Within HSE06@PBE, a sheet of AgNO2 [Imm2] (3 layers) is found to have a calculated band gap of 2.12 eV. In the lab, CaCO3 (R-3c) shows a static permittivity of 8 (calcite, 300 K). calcite CaCO3 [R-3c] was studied in PBEsol, where its static dielectric constant equals 8.7. Experiment gives LiZn (Fd-3m) a volume of 15.14 Å³/atom (diffraction). Within PBEsol, LiZn [Pm-3m, No. 221] is found to have a volume of 14.0 Å³/atom. Within HSE06@PBE, an InGaAlAs3(100) slab [Imm2, No. 44] (thickness t = 8.2 Å) is found to have a calculated smallest direct gap of 1.779 eV. Within EAM (force field), a L10 AgAu(101) slab (thickness t = 9.6 Å) is found to have a surface energy of 0.95 J/m2. NaLiLa2Ti4O12 [I4/mmm, No. 139] was studied in r2SCAN, where its highest zone-centre vibration of the computed cell equals 862.9 cm⁻¹. When Si3N4 (P63/m) is measured, the volume is 10.39 Å³/atom (200 K, diffraction). β-Si3N4 [P63/m] was studied in PBEsol, where its volume equals 10.5 Å³/atom. The (11-20) surface of InGaSb2 [P3m1] (8.9 Å film) was studied in PBE, where its ionization energy equals 4.74 eV. Within r2SCAN, CoB [Pnma, No. 62] (remark: doubtful: it includes the strain energy of another functional's geometry) is found to have a formation energy of -0.30 eV/atom. Within MACE-MPA-0+D3(BJ) (machine-learned potential), a neutral V_Ti center in Pb3ZrTi2O9 [Cmm2, No. 35] (supercell size: 30 atoms, reference: pure elements) is found to have a formation energy of 11.84 eV. Within PBEsol, a neutral V_Zn center in MgCd2ZnO4 [Amm2, No. 38] (supercell size: 32 atoms, reference: pure elements) is found to have a formation energy of 5.86 eV. BiSb3Se3Te3 [Pm, No. 6] was studied in revPBE+D3(BJ) (remark: doubtful: the gap is so narrow that the bands may be inverted), where its hole mass (harmonic mean over directions) equals 0.216 m_e.